Computed values

| Formula | Symmetry | Case | Method | Remark | Result | experiment |
|---|---|---|---|---|---|---|
| F5 Rb2 Ti1 | #71 | - | HSEsol | - | computed band gap 2.69 eV | - |
| beta′-MoO3 | #14 | Mg_Mo defect (site 1 of 2), substituted fraction x = 1/8 | DFT (PBEsol) | doubtful: the cell isn't fully relaxed | net spin moment of the cell 3.146 μB; largest spin moment on one atom 1.008 μB | - |
| LaScO3 | P-6m2 | Mg substituting for Sc, 1 in 12 | hybrid DFT (HSE06) | - | computed widest gap near the Fermi level 2.908 eV; computed gap between filled and empty levels 0.000 eV | undoped LaScO3 (Pnma): band gap = 6.0 eV (onset of optical conductivity) |
| UB2C | R-3m | N substituting for C, 1 in 6 | DFT-LDA | - | density of states within about 0.4 eV of the Fermi level 1.050 states/eV per atom; spin polarisation near the Fermi level 21.04 %; net spin moment of the cell 7.526 μB; largest spin moment on one atom 1.267 μB | - |
| Al3 Ga1 Ge4 Mn4 | #107 | - | hybrid DFT (HSE06) | - | magnetic moment 1.22 μB/atom | - |
| CaSnO3 | Cmcm | (110) surface, 6.0 Å film | DFT (PBEsol) | - | ionization potential 5.10 eV | CaSnO3 (Pnma): ionisation energy = 8.207 eV (film, 17 nm, in situ UPS) |
| SrCaAu2Sn2 | P-3m1 | - | DFT (PBEsol) | - | lowest optical phonon at the zone centre (negative if imaginary) 36.31 cm⁻¹ | - |
| Ni1 Pt2 Y3 | #11 | (001) slab, t_film = 10.5 Å | hybrid DFT (HSE06) | doubtful: it includes the strain energy of another functional's geometry | surface energy 1.36 J/m2 | - |
| Ge1 Ni3 | #59 | - | hybrid DFT (HSE06) | - | density of states within about 0.2 eV of the Fermi level 0.379 states/eV per atom | - |
| Al7 Zn2 | #162 | (10-10) slab, t_film = 16.9 Å | vdW-DF2 | doubtful | density of states within about 0.2 eV of the Fermi level 0.382 states/eV per atom | - |
| Al1 La2 Si1 | #11 | (100) slab, t_film = 5.8 Å | r2SCAN+D4 | - | density of states within about 0.2 eV of the Fermi level 1.256 states/eV per atom | - |
| Ge1 N1 Sc3 | #127 | (101) slab, t_film = 3.5 Å | HSE12+SOC | doubtful: this k-mesh is coarse for a metal | electron affinity 2.39 eV | - |
| PtAgBi6 | R-3 | Au substituting for Ag, 1 in 4 | DFT (r2SCAN) | - | lattice constant a 6.963 Å; lattice constant c 16.61 Å; mean distance from the doped site to its 6 nearest neighbours 2.908 Å; change in volume per atom -0.239 % | - |
| A-type La2O3 | - | (10-11) slab, t_film = 11.8 Å | HISS+SOC | - | computed smallest direct gap 2.380 eV | La2O3 (C-form, Ia-3): optical gap = 5.6 eV (film, onset of strong absorption, UV absorption edge) |
| MgIn2SiO6 | I4/m | - | hybrid DFT (HSE06) | - | volume 10.0 Å³/atom | - |
| NdFe4P12 | Im-3 | neutral Fe vacancy, 34-atom cell, from the pure elements | SevenNet-l3i5 (machine-learned potential) | - | formation energy 3.46 eV | - |
| Co3Al4 | R-3m | (10-11) surface, 3.4 Å film | optB86b-vdW+SOC | - | magnetic moment 0.28 μB/atom | - |
| tetragonal spinel GeCu2O4 | - | - | GAM | - | largest spin moment on one atom 0.509 μB | ordered moment = 0.89 μB (for Cu, 2 K, neutron powder diffraction) |
| Ga8 Sn1 | #139 | - | HLE17 | - | density of states within about 0.2 eV of the Fermi level 0.391 states/eV per atom | - |
| BaScSi | P4/nmm | (101) surface, 8.0 Å film | hybrid DFT (HSE06) | - | work function 3.35 eV | - |
| Cl6 Cs1 K1 Na1 U1 | #216 | - | PBEsol+U | - | largest spin moment on one atom 2.954 μB | - |
| Cs1 F1 S2 Th1 | #11 | - | hybrid DFT (HSE06) | - | computed band gap 3.96 eV | - |
| BaZnSn | Cmcm | - | optB88-vdW | - | density of states within about 0.4 eV of the Fermi level 0.324 states/eV per atom | - |
| S1 Se3 Ta1 W1 | #187 | Bi_Ta defect, substituted fraction x = 1/6 | rVV10 | - | density of states within about 0.4 eV of the Fermi level 0.361 states/eV per atom | - |
| Ge2 Ir2 U1 | #129 | (100) slab, t_film = 8.3 Å | DFT-LDA | not the ground state; doubtful: the result may have an error that comes from the set-up or the analysis | largest spin moment on one atom 1.480 μB | - |
| kyanite (Al2SiO5) | P-1 | Pt substituting for Al (site 4 of 4), 1 in 8 | hybrid DFT (HSE06) | - | computed widest gap near the Fermi level 2.456 eV; computed gap between filled and empty levels 2.456 eV; net spin moment of the cell 1 μB; largest spin moment on one atom 0.589 μB | undoped Al2SiO5 (kyanite, P-1): band gap = 9.4 eV (300 K, normal-incidence specular reflectance) |
| Au1 Ni4 Tm1 | #216 | Li_Au defect, substituted fraction x = 1/4 | hybrid DFT (HSE06) | doubtful: the cells may be in different spin or electronic states, so their differences needn't come from the stated change | density of states within about 0.4 eV of the Fermi level 0.415 states/eV per atom; spin polarisation near the Fermi level -51.12 %; net spin moment of the cell 13.96 μB; largest spin moment on one atom 1.870 μB | - |
| Au2 Ba1 Si1 | #141 | - | MS-B86bl | doubtful: it includes the strain energy of another functional's geometry | formation energy -0.54 eV/atom | - |
| Al2 As3 In2 P1 | #38 | Se_As defect (site 1 of 2), substituted fraction x = 1/12 | DFT (r2SCAN) | - | lattice constant a 4.105 Å; lattice constant b 8.284 Å; lattice constant c 11.77 Å; mean distance from the doped site to its 4 nearest neighbours 2.650 Å; change in volume per atom 0.771 % | - |
| Mo1 Ru3 V2 | #123 | - | DFT (r2SCAN) | doubtful: it includes the strain energy of another functional's geometry | formation energy -0.17 eV/atom | - |
| Nb1 Sc1 Si1 | #129 | (100) slab, t_film = 3.8 Å | r2SCAN+rVV10 | - | work function 3.41 eV | - |
| chalcopyrite AgInSe2 | #122 | (110) slab, t_film = 10.7 Å | WC | - | ionization potential 5.67 eV | - |